Simulation summary

PtCuAl2 (P2/m) by PBEsol -> transverse speed of sound in a polycrystal 2.562 km/s, elastic Debye temperature 355.5 K
ordered Mg0.5Zn0.5O (P-4m2), biaxial ε∥ = +1.6%, (100) plane by PW91 -> calculated smallest direct gap 1.845 eV; vs observed: Mg0.5Zn0.5O (alloy, P63mc): band gap 4.5 eV (film)
NbAl2Ir (P4/mmm) by PBEsol -> elastic constant C13 142.7 GPa, elastic constant C33 258.0 GPa, elastic constant C44 113.2 GPa, Drude plasma energy (mean over directions) 5.412 eV, Drude plasma energy (in the basal plane) 6.079 eV, Drude plasma energy (along c) 3.737 eV
Hf2WCN2 (P3m1) by PBE -> volume 11.5 Å³ per atom
β-beryllium oxide by PBEsol -> formation energy -2.81 eV per atom; vs observed: BeO (P63mc): formation enthalpy -610.9 kJ/mol (298 K)
NiCu2Ag (P4/mmm), in the NiCu2Zn lattice by LDA (VWN) (remark: doubtful) -> mean Fermi velocity 5.481 10⁵ m/s
B2AsSb (R3m), +1.5% strain along [0001], no Poisson relaxation by PBEsol -> electron effective mass 0.30 electron masses
dolomite-type SrB2SnO6 by PBEsol -> volume 11.9 Å³ per atom; vs observed: volume 11.82 Å³/atom (diffraction)
antifluorite lithium telluride, +2.4% strain along [111], no Poisson relaxation by GLLB-SC -> hole mass (harmonic mean over directions) 0.537 m_e
ordered In0.5Ga0.5P (P3m1) by HSE06@PBE -> calculated band gap 1.41 eV; vs observed: In0.5Ga0.5P (alloy, F-43m): band gap 1.9 eV (298 K, direct, random alloy (disordered Ga/In))
rutile SnO2 (P42/mnm), at 6 GPa by PBEsol -> change in volume -2.928 %
CsRb2Cl3 (P-3m1) by PBEsol (remark: doubtful) -> hole mass (harmonic mean over directions) 1.491 m_e
GaAl2N3 (I4/mmm), +3% uniaxial strain along [100], other dimensions held by PBEsol (remark: doubtful) -> electron effective mass 0.35 electron masses
yttrium thiophosphate (YPS4) (I-4) by PBEsol -> lowest optical phonon at the zone centre (negative if imaginary) 83.72 cm⁻¹
ZrSiC2 (P3m1), +1.2% [11-20] uniaxial strain by HSE06@PBE -> calculated band gap 1.67 eV
LiC (Immm), +1.6% biaxial strain in the (001) plane by PET-OMAD-S+D3(BJ) (machine-learned potential) -> energy relative to the unstrained cell 2.258 meV/atom, mean in-plane stress, positive in tension 2.064 GPa
PdZnF6 (R-3) by HSE06@PBE -> calculated band gap 3.81 eV
fcc silver, at a pressure of 3 GPa by PET-OMAD-S (machine-learned potential) -> volume 16.2 Å³ per atom; vs observed: Ag (Fm-3m) at ambient pressure: volume 16.87 Å³/atom (diffraction)
TiTaWAl5 (P4/mmm) by LDA -> density of states within about 0.2 eV of the Fermi level 0.552 states/eV per atom
IrCuAl3 (P3m1) by PBEsol -> resistivity times mean free path, ρλ (along c) 27.45 10⁻¹⁶ Ω m²
C15 LaIr2 by PBEsol -> bulk modulus 196 GPa
rhombohedral KNbO3 (R3m), at 6 GPa by PBEsol -> volume 12.4 Å³ per atom; vs observed: KNbO3 (P4mm) at ambient pressure: volume 12.98 Å³/atom (diffraction)
Pt (Fm-3m), at 10 GPa by PBE -> density of states within about 0.2 eV of the Fermi level 1.697 states/eV per atom, mean Fermi velocity 4.504 10⁵ m/s
ordered CsI0.5Cl0.5 (P4/mmm) by LDA -> shear modulus (Hill average) 11.18 GPa, Young's modulus (Hill average) 28.11 GPa, Poisson's ratio (Hill average) 0.257, longitudinal speed of sound in a polycrystal 2.693 km/s, transverse speed of sound in a polycrystal 1.540 km/s, elastic Debye temperature 151.9 K